Computed values

crystal, symmetry, case, functional, remark, result, lab value
SrPbSe2, P4/mmm, -, PBEsol, -, CBM effective mass 0.13 m₀, -
Cu3GaAl2Se6, C2, "S substituting for Se (site 4 of 6), 1 in 12", r2SCAN+D3(BJ)-ATM, -, substitutional energy -0.45 eV, -
RuAgO3, Pmmm, "neutral O vacancy (2-fold site), supercell size: 30 atoms", HISS, -, DOS within ~0.4 eV of EF 0.277 states/eV per atom, -
Ge2Si3, C2/c, "(001) surface, 9.3 Å film, hydrogen-capped", LDA, doubtful: it includes the strain energy of another functional's geometry, surface formation energy with respect to the bulk and H2 molecules 0.111 J m-2, -
CoPdNi, C2/m, "(100) surface, 10.6 Å film", HSE06, -, E_vac − EF 4.38 eV, -
SrIrZnSn, R3m, "In replacing Sn, site fraction 1/8", r²SCAN, -, DOS within ~0.4 eV of EF 0.434 states/eV per atom, -
orthorhombic perovskite SrZrO3, Pnma, "Mo replacing Zr, x_Mo = 12.5%", r²SCAN, -, unit cell dimension a 5.821 Å; b-axis length 8.169 Å; cell parameter along the c axis 5.785 Å; avg. dopant–NN distance (6 neighbors) 2.045 Å; volumetric strain based on volume per atom -0.953 %, -
Rb2NaMnO4, P21/m, -, r²SCAN, -, unit cell dimension a 5.898 Å; b-axis length 5.961 Å; cell parameter along the c axis 7.869 Å, "a = 5.908, b = 5.982, c = 7.95 Å (on the paper's own axes)"
Ti2PdN, P63/mmc, "neutral Pd self-interstitial, supercell size: 32 atoms", r²SCAN, doubtful: a label or description may not fit the structure that was computed, maximum atomic displacement in the host lattice 0.904 Å, -
Fe8Si, I4/mmm, "(101) surface, 6.2 Å film", PBEsol+DMFT, -, largest lasting magnetic moment of any d shell in the paramagnetic regime 2.240 μB; largest equal-time local magnetic moment of any d shell 2.591 μB, -
L10 TaIr, -, "(110) face, 6.0 Å slab", r²SCAN, -, E_vac − EF 4.77 eV, -
Pd5Au2Zn2, C2/m, "(010) face, 7.9 Å slab", SG4, -, E_vac − EF 4.82 eV, -
MgCdHgZnS4, I-4, -, WC, doubtful: it includes the strain energy of another functional's geometry, mixing enthalpy with respect to I-42m Mg2HgZnS4 and I-42m Cd2HgZnS4 0.196 meV atom⁻¹, -
BaZnO2, Pna21, "(010) face, 3.7 Å slab", HSE06, -, specific surface energy 0.40 J m-2, -
Au4Ag3CdIn, Cm, -, HSE06, -, calculated Eg 0.00 eV, -
Mn2VGeN, I4/mcm, -, r²SCAN, doubtful, ρ_calc 6.545 g cm⁻³; ⟨dNN⟩ 2.125 Å; unit cell dimension a 5.534 Å; cell parameter along the c axis 8.199 Å; mean interatomic distance between vanadium and its 2 nearest neighbouring atoms 2.050 Å, -